First-principles data

- V3Cr [C2/m]: PET-OMat-S (machine-learned potential) volume per atom 12.9 Å³/atom
- Ir3Co4Pt [P4mm]: DFT-PBEsol volume per atom 12.4 Å³/atom
- SnSTe [P2_1/m]: DFT (LDA) (remark: doubtful: it relaxed to a cell whose proportions differ from the given one's by over 8%) volume per atom 26.3 Å³/atom
- ScNiLiAl [Imm2]: DFT-HSE06 volume per atom 14.6 Å³/atom
- ZnBr2 [I-42d]: DFT-r2SCAN volume per atom 30.0 Å³/atom; vs experimental value: ZnBr2 (I41/acd): volume 29.42 Å³/atom (diffraction)
- AgLaO2 [R-3m]: DFT-PBEsol volume per atom 18.9 Å³/atom
- Co2Ni [I4/mmm]: PET-OMat-S (machine-learned potential) volume per atom 10.8 Å³/atom
- Ga2SiSe [I-42d]: MACE-MPA-0 (machine-learned potential) volume per atom 23.6 Å³/atom